Calculated properties

| Compound | Space group | System | Method | Result | measured |
|---|---|---|---|---|---|
| InGe2TaTe8 | Cm | -0.75% uniaxial strain along [010] | PBE+D3(BJ) | lattice constant a 15.35 Å; lattice constant b 3.888 Å; lattice constant c 11.32 Å; density 7.204 g/cm³; mean distance to the nearest neighbour 2.754 Å; shortest distance from In to its first shell of neighbours 2.823 Å | - |
| ClGdO4Y2 | P4/mmm, #123 | at 3 GPa | DFT-PBE | lattice constant a 3.893 Å; lattice constant c 8.780 Å; density 5.422 g/cm³; mean distance to the nearest neighbour 2.343 Å; mean distance from the Gd site to its 8 nearest neighbours 2.405 Å | - |
| WMoPt2 | Pm | +1.5% uniaxial strain along [001] | DFT-r2SCAN | lattice constant a 5.603 Å; lattice constant b 4.475 Å; lattice constant c 5.691 Å; density 18.03 g/cm³; mean distance to the nearest neighbour 2.740 Å; shortest distance from W to its first shell of neighbours 2.706 Å | - |
| Mn2Sb2Yb | P-3m1, #164 | (0001) plane strained biaxially by -2% | DFT-PBEsol | lattice constant a 4.260 Å; lattice constant c 7.400 Å; density 7.518 g/cm³; mean distance to the nearest neighbour 2.689 Å; shortest distance from Mn to its first shell of neighbours 2.586 Å; longest distance from Mn to its first shell of neighbours 2.907 Å | unstrained Mn2Sb2Yb (P-3m1): a = 4.526, c = 7.445 Å (X-ray diffraction) |